DFT results

FeV<sub>2</sub>O<sub>4</sub> (space group I4<sub>1</sub>/amd) by r²SCANh => average volume per atom 11 Å3/atom; vs experiment: FeV2O4 (Fd-3m): volume = 10.79 Å³/atom (diffraction)
monoclinic Li₃YMn₂Zr₂N₆(131) surface (space group Cm, monoclinic) by r²SCAN (remark: may be polar) => surface formation energy 1.1 J m⁻²
Cd<sub>4</sub>P<sub>2</sub>IBr (space group I-42m) by r²SCAN+rVV10 => average volume per atom 30 Å3/atom
V3As7 (space group P-3m1) by r²SCAN+rVV10 => D<sub>calc</sub> 6.32 g/cm^3, E<sub>coh</sub> per atom 3.83 eV per atom, total DOS at the Fermi energy 0.42 per eV per atom
Zn<sub>2</sub>Au<sub>2</sub>O<sub>3</sub> (space group P-1) by r²SCAN => formation energy from the elements -0.9 eV per atom
CsCN (cesium cyanide) (space group R3m) by SCAN => magnetic moment 0.0 μB/atom
Co7Fe2Si3O16 (space group R3m) by r²SCAN => largest atomic magnetic moment 3.75 Bohr magnetons, saturation magnetic polarisation J<sub>s</sub> 0.64 T, energy change from FM to the most stable non-FM ordering -77 meV per magnetic atom
Y<sub>2</sub>Co<sub>3</sub>Al (space group R-3m) by r²SCAN => elastic shear modulus 38 GPa, modulus of elasticity 102 GPa
MgGe<sub>2</sub>Bi<sub>2</sub> (space group Pm) by r²SCAN+rVV10 => formation energy from the elements 0.0 eV per atom
PtVSbS<sub>6</sub> (space group P2<sub>1</sub>/m) by r²SCAN+rVV10 => D<sub>calc</sub> 5.08 g/cm^3, energy relative to the most stable decomposition products 17 meV atom⁻¹, E<sub>coh</sub> per atom 4.17 eV per atom
CaMo<sub>2</sub>O<sub>6</sub> (space group Pnma), ISPIN = 1 by r²SCAN => formation energy from the elements -2.4 eV per atom
Ta2RuAu (space group Fm-3m) by r²SCAN => average volume per atom 17 Å3/atom
SrAu<sub>4</sub>S<sub>3</sub> (space group P2/m) by r²SCAN => formation energy from the elements -0.7 eV per atom
U<sub>3</sub>N<sub>5</sub> (space group C2/m) by r²SCAN => theoretical band gap E<sub>g</sub> 0.0 eV
CoPd<sub>5</sub>Si<sub>3</sub> (space group Amm2), double counting: fixed, bands: pbesol, kelvin: 600 by PBEsol+DMFT at 600 K with a fixed double counting, paramagnetic => E<sub>g</sub> (DMFT, paramagnetic) 0.0 eV, mass enhancement m*/m from DFT+DMFT 1.80, Sommerfeld coefficient γ per formula unit from DMFT 26.8 mJ/(mol K²), largest long-lived local moment of the paramagnet along a single axis from dynamical mean-field theory 0.64 Bohr magnetons, highest DMFT-calculated instantaneous local moment along the quantization axis 1.47 Bohr magnetons
TiP3N6 (space group P21) by r²SCAN+rVV10 (remark: the magnetic order is undecided) => magnetic moment 0.1 μB/atom
C<sub>3</sub>Sb<sub>4</sub> (space group P-3m1) by r²SCAN+rVV10 => magnetic moment 0.0 μB/atom
TaReB (space group Pmma) by r²SCAN => magnetic moment 0.0 μB/atom
Sr<sub>2</sub>C<sub>3</sub> (space group C2/m) by the learned potential PET-MAD, at its own relaxed structure and not DFT's => mean atomic volume of the MLFF-optimized structure 17.24 Å3/atom, MLFF-predicted E<sub>form</sub> after MLFF relaxation -0.174 eV per atom, MLIP energy above competing phases (MLIP-relaxed structures) 11 meV atom⁻¹
Cu<sub>3</sub>Re<sub>2</sub>O<sub>10</sub> (space group R-3m) by r²SCAN+U => stabilisation energy of spiral magnetic order with respect to the lowest-energy collinear order 0.0 meV per magnetic atom, magnitude of the spin-spiral wave vector q 0 ° per nm, departure from collinearity between the closest mutually rotated neighbouring moments in the spiral 0.00 degrees
FeBeSi (space group I4mm) by r²SCAN => theoretical band gap E<sub>g</sub> 0.6 eV
(110)-oriented Fe<sub>5</sub>Si<sub>2</sub>B surface (space group I4/mcm) by r²SCAN => surface formation energy 2.2 J m⁻²
(NO2)2Zr4(NO3)(PO4)2(OH)F10 (space group P1), start: HSE06 by G0W0 from HSE06 => lowest direct HSE06+G0W0 bandgap 7.61 eV, difference between the lowest direct and fundamental band gaps (E<sub>dir</sub> − E<sub>g</sub>) from G₀W₀ on top of HSE06 0.00 eV
(0001)-oriented HfTiMnNiSi<sub>2</sub> surface (space group P31m) by r²SCAN+rVV10 => surface formation energy 2.7 J m⁻²